Calculated properties

With PBEsol, we obtain for HfPd₈ in I4/mmm, tetragonal a cell volume per atom of 15.0 A^3/atom.

With PBEsol, we obtain for Sr2Ti2O5 in Pmmm a cell volume per atom of 13.1 A^3/atom.

With PBEsol, we obtain for Al₂CuAgO₄ in P6̄m2, hexagonal a cell volume per atom of 10.4 A^3/atom.

Calculations on TiMnRh₂ in P4/mmm, tetragonal with PBEsol (remark: not the ground state) yield a cell volume per atom of 13.8 A^3/atom.

With SevenNet-l3i5 (machine-learned potential), we obtain for Mn₂Hg₂S₃Te in Pmmm, orthorhombic (remark: not the ground state) a cell volume per atom of 21.6 A^3/atom.

With OFR2, we obtain for HfPo in Fm-3m a cell volume per atom of 26.3 A^3/atom. As measured, HfPo (P63/mmc) has a volume of 23.95 Å³/atom (diffraction).

With r2SCAN+D3(BJ), we obtain for PdSnBi in R3̄m, rhombohedral a cell volume per atom of 24.2 A^3/atom.

Calculations on Al₈PAs₃Sb₄ in C2, monoclinic with MACE-MPA-0 (machine-learned potential) yield a cell volume per atom of 25.8 A^3/atom.

Calculations on lithium scandate in R3̄m, rhombohedral with r2SCAN+D3(BJ) yield a cell volume per atom of 12.3 A^3/atom.

With MACE-MPA-0 (machine-learned potential), we obtain for CsLiTlBi in R3m a cell volume per atom of 38.8 A^3/atom.

Calculations on Ni₂Fe₂Co₂Pd in Cm, monoclinic (R3m order with 25% unlike pairs) with EAM (force field) yield a cell volume per atom of 11.8 A^3/atom.

With r²SCAN, we obtain for CuAl2-type dichromium boride a cell volume per atom of 9.2 A^3/atom. In experiments on Cr2B (I4/mcm), the volume is 9.67 Å³/atom (diffraction).

Calculations on Sb₂Se₃S in Cm, monoclinic with rVV10 yield a cell volume per atom of 27.6 A^3/atom.

Calculations on HfZrCo₄ in P3̄m1, trigonal with HSE06 (remark: doubtful: the cell isn't fully relaxed) yield a cell volume per atom of 14.5 A^3/atom.

Calculations on Mg₆S₅Se in C2/m, monoclinic with MACE-MPA-0 (machine-learned potential) yield a cell volume per atom of 18.2 A^3/atom.

Calculations on NaBaAgHfS4 in P-42c with MACE-MPA-0 (machine-learned potential) yield a cell volume per atom of 26.6 A^3/atom.

Calculations on tin diiodide in Pnma, orthorhombic with r2SCAN+rVV10 yield a cell volume per atom of 39.6 A^3/atom.

Calculations on SrBaBi in I4/mmm, tetragonal with PBEsol yield a cell volume per atom of 39.8 A^3/atom.

With HSE06, we obtain for V₅Se₂S₂ in C2/m, monoclinic (+2.4% biaxial strain in the (001) plane) a cell volume per atom of 14.9 A^3/atom.

With PBEsol, we obtain for Ag₂HgGeSe₂Te₂ in P1, triclinic a cell volume per atom of 28.0 A^3/atom.

With PBEsol, we obtain for TiAl3-type VPt₃ a cell volume per atom of 14.4 A^3/atom. In the lab, it shows a volume of 14.58 Å³/atom (diffraction).

With PET-MAD-S 1.6 (machine-learned potential), we obtain for Mg₄TeSeS₁₀ in P1̄, triclinic (at 2 GPa) a cell volume per atom of 20.6 A^3/atom.

With PBEsol, we obtain for Ta₃B₄ in Immm, orthorhombic a cell volume per atom of 10.2 A^3/atom. In experiments on it, the volume is 10.30 Å³/atom (diffraction).

With r²SCAN, we obtain for HfWB₂ in Amm2, orthorhombic a cell volume per atom of 11.4 A^3/atom.